Simulation summary

Within r2SCAN+D3(BJ)-ATM, As<sub>2</sub>O<sub>6</sub>Ra [P-31m] is found to have a V/N of 14 Å3/atom. Vac<sub>V</sub><sup>×</sup> in intermetallic V<sub>3</sub>Cr<sub>5</sub> [Im-3m] (in the chromium-rich limit, using a cell of 32 atoms) was studied in DFT (r2SCAN), where its formation enthalpy equals 4.5 eV. Within AM05, a neutral P-on-In antisite (site 1 of 3) in In7GaP8 [Fmm2] (32-atom cell) is found to have a calculated energy of the lowest unoccupied state relative to the highest occupied state of 0.000 eV. Within DFT (r2SCAN), intermetallic Zr<sub>3</sub>Co<sub>2</sub>Cu (110) [P4/mmm] (film thickness 9.0 Å) is found to have an electronic density of states near the Fermi level (within about 0.2 eV) of 0.953 states/eV per atom. Within DFT (r2SCAN), the (10-10) surface plane of cobalt aluminum silicide (Co<sub>2</sub>AlSi<sub>2</sub>) [P-3m1] (film thickness 13.5 Å) is found to have an electronic density of states near the Fermi level (within about 0.2 eV) of 0.380 states/eV per atom. Within DFT-PBEsol, the (10-11) surface of Pt4Cu [R-3m] (4.7 Å film) (remark: doubtful: the cells may differ in a second way, such as a distortion that only some of them made, so their differences needn't come from the stated change) is found to have an electronic density of states near the Fermi level (within about 0.2 eV) of 1.323 states/eV per atom. intermetallic NbRu<sub>4</sub>CuAl<sub>4</sub> (010) [Amm2] (film thickness 4.2 Å) was studied in MACE-MPA-0 (machine-learned potential), where its surface energy γ equals 1.9 J/m^2. barium strontium palladium telluride (BaSrPd<sub>2</sub>Te<sub>2</sub>) [Pc] was studied in hybrid DFT (HSE06), where its Ba–neighbour distance averaged over the 12 closest atoms equals 3.526 Å and its Sr–neighbour distance averaged over the 12 closest atoms equals 3.513 Å. Within DFT (LDA), intermetallic BaIrRh<sub>2</sub>In<sub>4</sub> (10-10) [R-3m] (film thickness 3.9 Å) (remark: doubtful) is found to have an electronic density of states near the Fermi level (within about 0.2 eV) of 0.615 states/eV per atom. Within r2SCAN+rVV10, Pb substituting for Sc in Sc3GaO6 [R-3] (1 in 12) is found to have a substitution energy of 8.2 eV. Within hybrid DFT (HSE06), CSSc<sub>2</sub> (11-20) [P6<sub>3</sub>/mmc] (film thickness 3.4 Å) is found to have a calculated band gap of 2.2 eV. intermetallic Ta<sub>12</sub>MoW<sub>5</sub> [P-1] (far configuration) was studied in hybrid DFT (HSE06), where its electronic density of states near the Fermi level (within about 0.4 eV) equals 0.797 states/eV per atom. Within SevenNet-l3i5 (machine-learned potential), Cs2OsCl5Br [I4mm] is found to have a Hill shear modulus of 3.59 GPa, an aggregate Young's modulus Y (VRH) of 9.48 GPa, an elastic modulus C<sub>11</sub> of 14.85 GPa, an elastic modulus C<sub>12</sub> of 5.18 GPa, an elastic modulus C<sub>13</sub> of 6.97 GPa and an elastic modulus C<sub>33</sub> of 10.80 GPa. Ni<sub>Mg</sub> in B1 magnesium oxide (1/27 substitution) was studied in DFT (r2SCAN), where its total spin moment m<sub>s</sub> of the cell equals 2 Bohr magnetons and its highest spin magnetic moment among all atomic sites equals 1.666 Bohr magnetons. S<sub>P</sub> (next to 3 Ti and 3 V) in C<sub>2</sub>P<sub>2</sub>TiV<sub>3</sub> [P3m1] (1/8 substitution) was studied in DFT (r2SCAN), where its electronic density of states near the Fermi level (within about 0.4 eV) equals 0.402 states/eV per atom. β-bismuth ferrite was studied in r2SCAN+rVV10 (remark: not the ground state), where its V/N equals 12 Å3/atom. As measured, BiFeO3 (R3c) has a volume of 12.40 Å³/atom (10 K, diffraction). intermetallic Ta<sub>3</sub>Ru<sub>4</sub>Al [P4/mmm] was studied in DFT-PBEsol, where its calculated band gap equals 0.0 eV. Within v2-sregTM, a thin (110)-oriented layer of intermetallic La<sub>2</sub>AgCu (approx. thickness 8 Å, Au instead of the outermost Ag) is found to have a calculated band gap of 0.0 eV. intermetallic Ag<sub>3</sub>ZnIn<sub>3</sub> (0001) [P6<sub>3</sub>/mmc] (film thickness 8.9 Å) was studied in DFT (r2SCAN), where its mean nearest-neighbor separation equals 2.761 Å, its slab thickness between the outermost nuclei equals 6.823 Å and its shortest interatomic distance equals 2.696 Å. Cu<sub>10</sub>Ge<sub>9</sub>Li<sub>2</sub>Sn<sub>3</sub>Y<sub>6</sub> [P1] (closely spaced dopants) was studied in hybrid DFT (HSE06) (remark: doubtful: it includes the strain energy of another functional's geometry), where its pair association energy (negative favors association) equals -0.054 eV. Zn<sub>Mg</sub> in magnesium platinum oxide (MgPtO<sub>3</sub>) [R3c] (1/8 substitution) was studied in DFT (r2SCAN), where its median of the optical transition energies equals 4.048 eV. Within r2SCAN+SOC, V<sub>Sn</sub><sup>×</sup> (site 4 of 4) in GeSi<sub>7</sub>Sn<sub>4</sub> [Cm] (36-atom supercell, elemental reference states) (remark: doubtful: it includes the strain energy of another functional's geometry) is found to have a formation enthalpy of 0.9 eV. The (010) surface plane of hafnium zirconium germanide (HfZrGe<sub>2</sub>) [Pmc2<sub>1</sub>] (film thickness 10.7 Å) was studied in r2SCAN+D3(BJ), where its electron work function equals 3.8 eV. Within optPBE-vdW, V<sub>Sn</sub><sup>×</sup> (site 2 of 3) in tin germanide (SnGe) [P-1] (in the germanium-rich limit, using a cell of 24 atoms) (remark: doubtful: it includes the strain energy of another functional's geometry) is found to have a formation enthalpy of 1.6 eV. intermetallic AgAl [P-3] was studied in HSE12, where its electronic density of states near the Fermi level (within about 0.4 eV) equals 0.157 states/eV per atom. A nanosheet of C<sub>2</sub>N<sub>2</sub>H<sub>5</sub>Cl [Cmc2<sub>1</sub>] (2 ML) was studied in TASK (remark: doubtful), where its electron affinity (EA) equals 2.6 eV. As<sub>In</sub> in indium sulfide [R-3c] (1/12 substitution) was studied in N12, where its substitution energy equals 1.4 eV. Within PBEsol+D3, a neutral Cs vacancy in CsPS3 [Immm] (40-atom cell, from the pure elements) (remark: doubtful: it includes the strain energy of another functional's geometry) is found to have a formation enthalpy of 4.6 eV. AsSb<sub>2</sub>Sc<sub>4</sub>Te [P2/m] was studied in DFT (r2SCAN), where its electronic density of states near the Fermi level (within about 0.4 eV) equals 0.340 states/eV per atom. Within r2SCAN+SOC, ClCsF (110) [I4/mmm] (film thickness 12.0 Å) is found to have a calculated direct band gap of 3.654 eV. Within HSEsol+SOC, intermetallic Mg<sub>6</sub>YSc<sub>3</sub>Co<sub>4</sub> [Cm] (remark: doubtful: it includes the strain energy of another functional's geometry) is found to have a ΔH<sub>mix</sub> relative to Mg<sub>3</sub>Y<sub>2</sub>Co<sub>2</sub> (Cmmm) and Mg<sub>3</sub>Sc<sub>2</sub>Co<sub>2</sub> (Cmmm) of 9.892 meV/atom. Within hybrid DFT (HSE06), wolframite-type GaTaO4 [P2/c] is found to have a calculated maximum bandgap in the neighbourhood of the Fermi energy of 5.199 eV and a calculated energy of the lowest unoccupied state relative to the highest occupied state of 5.199 eV. As measured, it has a band gap of 4.61 eV (powder, diffuse reflectance).